Simulation summary

MgBeSe2 (P-4m2) / DFT (r2SCAN) / bulk modulus B_0: 63 GPa
orthorhombic SnZn3Se2Te2 (#38) / LAK / computed E_g^dir: 1.641 eV
monoclinic La6As3P (#8) / DFT (PBEsol) / lowest optical-branch frequency at the BZ center (negative for an imaginary mode): 62.10 cm-1
orthorhombic KInH2 (#63) / DFT (PBEsol) / Debye temperature Θ_D from the average sound velocity: 214.9 K
cubic ZrPtGe (#216), ε_biax = -1.5% in the (001) plane / DFT (r2SCAN) / computed bandgap energy: 1.31 eV
monoclinic CaO2 (#15), uniaxial [010] strain of +2% / WC / volume: 12.3 Å³/atom
cubic MgCd3O4 (#215), uniaxial ε_[110] = +1.5%, ε_⊥ = 0 / hybrid DFT (HSE06) / computed E_g^dir: 1.793 eV / E_strain: 1.670 meV per atom / axial stress under uniaxial loading (tensile positive): 2.358 GPa
trigonal Na2ThAs2 (#164), ε_biax = +2.4% in the (11-20) plane / DFT (PBEsol) / E_strain: 7.592 meV per atom / average in-plane stress (tensile positive): 1.880 GPa
monoclinic Pt4Au (#12) / hybrid DFT (HSE06) / computed bandgap energy: 0.00 eV
tetragonal Pt2SSe (#115) / MN12-SX / computed bandgap energy: 1.68 eV
rhombohedral Sr2BN2Cl (#166) / PET-OMat-S (machine-learned potential) / volume: 21.2 Å³/atom; vs experimental value: Sr2BN2Cl (Pnma): volume = 19.87 Å³/atom (diffraction)
orthorhombic GeAsSe (#52), ε_biax = -1.5% in the (001) plane / rVV10 / lowest optical-branch frequency at the BZ center (negative for an imaginary mode): 24.10 cm-1